Computed values

[GW (G0W0@LDA)] α-germanium(II) telluride, (0001) biaxial strain, ε = +1.5%: theoretical band gap = 0.58 eV; vs lab value: unstrained GeTe (R3m): optical gap 0.5 eV
[MACE-MPA-0 (machine-learned potential)] Au2Ni3Sb2 [Cm]: volume = 17.2 Å³/atom
[DFT (PBEsol)] zirconium orthogermanate [I-4m2] (remark: without LO-TO splitting): highest zone-center phonon frequency = 717 cm-1; vs lab value: ZrGeO4 (I41/a): highest zone-centre phonon 802 cm⁻¹ (powder, Raman spectroscopy)
[DFT (PBEsol)] TiWO5 [I4mm], at p = 4 GPa: volume = 16.7 Å³/atom
[DFT (PBEsol)] Si5C3Ge2 [I-4m2], (001) biaxial strain, ε = -3%: density of states within about 0.2 eV of the Fermi level = 0.246 states/eV per atom, mean in-plane stress, positive in tension = -6.975 GPa
[PET-OMat-S (machine-learned potential)] Li2Be2CTe [P4mm] (remark: doubtful: it relaxed to a cell whose proportions differ from the given one's by over 8%; without LO-TO splitting): highest zone-center phonon frequency = 641 cm-1
[MS2] TaNb3CP3 [R3m]: density of states within about 0.2 eV of the Fermi level = 0.512 states/eV per atom
[SevenNet-0 (machine-learned potential)] wurtzite ZnSe [P63mc]: volume = 23.7 Å³/atom; vs lab value: volume 22.39 Å³/atom (diffraction)